DFT-r2SCAN run on Li2BaTe2 (P-3m1), (01-11) surface finished: surface energy = 0.25 J/m2
r2SCAN+rVV10 run on BaPb(BO3)2 (R-3) finished: density = 5.66 g/cm³, energy above competing phases = 9 meV/atom, cohesive energy = 5.87 eV/atom
DFT-HSE06 run on Ba2SmInSe5 (Cmc21) (remark: 4f levels left out) finished: calculated least direct gap = 1.97 eV, calculated band gap with spin-orbit coupling = 1.87 eV
DFT-r2SCAN run on TaIr8As23 (Pm), (001) surface (remark: may be polar) finished: surface energy = 1.24 J/m2
DFT-r2SCAN run on Sc5HfN4 (C2/m) finished: formation energy = -1.72 eV/atom
r2SCANh run on arsenopyrite-type RuSbTe finished: calculated band gap = 1.15 eV; vs observed: band gap 0.5 eV
r2SCAN+rVV10 run on magnesium metastannate (MgSnO3) (R3c) finished: formation energy = -2.38 eV/atom
DFT-HSE06 run on zirconium pyrophosphate (ZrP2O7) (Pnnm) finished: calculated least direct gap = 6.08 eV, calculated band gap with spin-orbit coupling = 6.07 eV
r2SCAN+rVV10 run on Sc5SbAs2 (Pnma) (remark: the magnetic order is undecided) finished: largest atomic moment = 0.19 μB, magnetisation = 0.00 T, size of the spin polarisation at Fermi level = 0.00 %, lead of parallel spins over the best other order = -3 meV per magnetic atom
the study of adsorption in HSE06 (starting from r2SCAN's structures) run on CdGaSbTe (11-20) (R3m) finished: adsorption energy of CO by HSE06 = -0.19 eV
DFT-r2SCAN run on beta-Nb2C (P-31m), dilute Cu solute finished: heat of solution of Cu = 2.68 eV, heat of solution of Cu at saturation = 2.68 eV, change of volume by one atom of Cu = -3.7 Å³, excess of the heat at saturation over that from the element = 0.00 eV
DFT-r2SCAN run on La31Cr (Pm-3m) finished: density = 6.07 g/cm³, cohesive energy = 3.89 eV/atom, states at Fermi level = 1.13 per eV per atom
DFT-r2SCAN run on NiIr3Si2 (P21/m) finished: density = 14.93 g/cm³, energy above competing phases = 59 meV/atom, cohesive energy = 6.39 eV/atom, states at Fermi level = 0.53 per eV per atom
DFT-r2SCAN run on BaPd5Sn3 (Cmcm), no spin finished: volume = 21.7 Å³/atom
DFT-r2SCAN run on Sc2Ir3Al (P-3m1) finished: formation energy = -1.08 eV/atom
the study of doping limits (r2SCAN+rVV10, against HSE06's band edges) run on Ag2HgSnTe3S (Cm) finished: n-type doping limit below the conduction-band bottom = 0.08 eV, p-type doping limit above the valence-band top = 0.14 eV
HSE06+D3 run on ordered GaSe0.75S0.25 (P-6m2) finished: net magnetic moment = 0.00 μB/atom
DFT-r2SCAN run on Cs3As5O9 (P31m) finished: volume = 22.7 Å³/atom; vs observed: volume 21.95 Å³/atom (diffraction)
DFT-HSE06 run on CuAu-type In0.5Ga0.5P finished: calculated band gap = 1.76 eV; vs observed: In0.5Ga0.5P (alloy, F-43m): band gap 1.9 eV (295 K)
r2SCAN+rVV10 run on Y2BC2 (105) (I4/mmm) finished: surface energy = 1.92 J/m2
DFT-r2SCAN run on CdSiAsP (I212121) finished: calculated band gap = 1.50 eV
DFT-r2SCAN run on Ba2Y2O5 (C2/m), B_i (remark: may include the filling of a band) finished: binding energy of one added B atom = -3.02 eV
DFT-r2SCAN run on Pt2Zn11 (I-43m), no spin finished: density = 10.01 g/cm³, cohesive energy = 2.42 eV/atom, states at Fermi level = 0.11 per eV per atom
r2SCAN+rVV10 run on ordered CdTe0.8S0.2 (I-4) finished: density = 5.66 g/cm³, energy above competing phases = 12 meV/atom, cohesive energy = 2.53 eV/atom
DFT-r2SCAN run on Cr3GeN (210) (P-421m) finished: surface energy = 1.52 J/m2
DFT-HSE06 run on ZB gallium arsenide finished: calculated least direct gap = 1.45 eV, calculated band gap with spin-orbit coupling = 1.33 eV; vs observed: band gap 1.42 eV (zincblende, 298 K), band gap 1.42 eV (300 K, bulk)
DFT-r2SCAN run on Ba4IrO6 (01-12) (R-3c) finished: surface energy = 0.87 J/m2
DFT-r2SCAN run on LiTaO2 (P63/mmc), neutral V_Ta, Ta-rich finished: formation energy = 2.87 eV
DFT-r2SCAN run on Ca2Cu3 (Cmcm) finished: density = 4.27 g/cm³, energy above competing phases = 27 meV/atom, cohesive energy = 3.26 eV/atom, states at Fermi level = 0.46 per eV per atom
DD-r2SCANH with spin-orbit coupling run on KLi2PSe4 (I-42m) finished: excess of the least direct gap over the band gap by DD-r2SCANH = 0.00 eV
the study of doping limits (r2SCAN, against HSE06's band edges) run on orthorhombic perovskite strontium zirconate (Pnma) finished: n-type doping limit below the conduction-band bottom = -0.36 eV
DFT-r2SCAN run on VCo4Be3 (P4/mmm) finished: bulk modulus = 229 GPa